1. AlTiN (space group I4̄m2), (100) face, 6.2 Å slab: HSEsol (remark: doubtful: it includes the strain energy of another functional's geometry) surface energy 1.33 J/m²
2. Ru₂BaSb₂ (space group Fmmm): r²SCAN density of states within about 0.4 eV of the Fermi level 0.398 states/eV per atom
3. β-gallium monosulfide, Al_S, substituted fraction x = 1/16: r²SCAN (remark: doubtful: it includes the strain energy of another functional's geometry) substitution energy 4.34 eV
4. Cr₆Ti₇ (space group R3̄m), (101̄1) face, 12.3 Å slab: HSE work function 3.70 eV
5. Zn₃Au₂Nb (space group P4/mmm), (101) face, 5.5 Å slab: SOGGA work function 4.46 eV
6. Zr₃Pb₂SrF₁₈ (space group Immm): r²SCAN energy of mixing from SrZrF6 and PbZrF6 in the Fm-3m structure 0.135 meV/atom
7. half-Heusler NiScSb: LDA (VWN) calculated widest gap near the Fermi level 0.270 eV, calculated gap between filled and empty levels 0.270 eV [lab value: band gap 0.38 eV (Arrhenius fit of resistivity)]
8. 1T-vanadium(IV) sulfide (space group P3̄m1), Cd_V, substituted fraction x = 1/9: HSE06+D3(BJ) density of states within about 0.4 eV of the Fermi level 0.143 states/eV per atom, spin polarisation near the Fermi level 57.68 %, net spin moment of the cell 6.026 μB, largest spin moment on one atom 1.158 μB